Compound, Space group, System, Theory, Remark, Atomic volume [Å3/atom], experiment
nickel selenide (NiSe), P42/mmc, -, r2SCAN, -, 19, NiSe (P63/mmc): volume = 15.55 Å³/atom (diffraction)
Nb4CN3, P3m1, "P3m1-ordered, unlike-pair fraction 12%", r²SCAN+D3(BJ)-ATM, -, 11, -
Sc2ZnSi, P4/mmm, -, PET-OMAD-S (machine-learned potential), doubtful: it relaxed to a cell whose proportions differ from the given one's by over 8%, 17, -
Sn2CO6, C2, -, PBE, -, 14, -
ordered W0.5Mo0.5N, P-3m1, "biaxial ε_∥ = -1.5%, (0001) plane", PBE, -, 10, -
SnGeSi2O8, C2/m, -, r2SCAN, -, 9, -
ordered Ga0.5Al0.5N, Cm, -, PBEsol, -, 11, -
La2TaSbO8, Cm, +1% biaxial strain in the (010) plane, PET-OMAD-S+D3(BJ) (machine-learned potential), -, 14, -
Gd3Ni6Ga2, Im-3m, -, PBE+U, -, 16, -
W2CoNi, Fm-3m, 6 GPa, PET-OMat-S (machine-learned potential), -, 13, -
La3Co4Si4, Immm, -, PBE, -, 18, -
ordered Si0.875Ge0.125, P-43m, -, PET-OMAD-S (machine-learned potential), -, 20, -
Ga4Te3S, P3m1, -1% biaxial strain in the (0001) plane, PBE+D3(BJ), -, 27, -
ordered Cd0.125Zn0.875S0.75Te0.25, P3m1, "biaxial ε_∥ = +1%, (11-20) plane", Stillinger-Weber (force field), -, 23, -
GaAlSb2, P3m1, -, PBEsol+D3(BJ), -, 28, -
AgSrLaTeO6, F-43m, -, PBE, -, 15, -
TaVN2, P-6m2, +1.2% biaxial strain in the (10-10) plane, PBE, -, 10, -
ordered Ta0.5Nb0.5WAs4, Cm, -, PET-MAD-S 1.6 (machine-learned potential), -, 18, -
CrPO5, P4/n, -, PBEsol, -, 12, -
SiNiGe, P63/mmc, -, SevenNet-l3i5 (machine-learned potential), -, 14, -
Sb2ScAlO6, C2/m, -, PW91, -, 13, -
Sc2YInO6, R3, "biaxial ε_∥ = +1.5%, (0001) plane", r2SCAN, -, 13, -
w-aluminum nitride, -, uniaxially strained by -0.75% along [11-20], MEAM (force field), -, 10, unstrained AlN (P63mc): volume = 10.43 Å³/atom (diffraction)
ScHfFe4, F-43m, "biaxial ε_∥ = +1.5%, (110) plane", PBEsol, -, 14, -
BiSbSeTe2, P21/m, -, PBE+D3(BJ), -, 31, -
RbNaMgF4, P4/mmm, -, SevenNet-0 (machine-learned potential), -, 18, -
KLaZr2O6, Amm2, -, PBEsol, -, 14, -
platinum dibismuthide (PtBi2), P-3m1, initially P-3m1, LDA, -, 26, PtBi2 (Pa-3): volume = 25.08 Å³/atom (diffraction)
LiCo2GaO4, C2/m, -, PBE, -, 10, -
KSrCO3F, P-6m2, -, PBE, -, 17, "volume = 16.07 Å³/atom (293 K, diffraction)"
Cu2ZnSiTe4, I-42m, at 4 GPa, PET-OMat-S (machine-learned potential), -, 25, -
nisbite (nickel diantimonide), -, "biaxial ε_∥ = +1.6%, (010) plane", rev-vdW-DF2, -, 23, unstrained NiSb2 (Pnnm): volume = 19.00 Å³/atom (diffraction)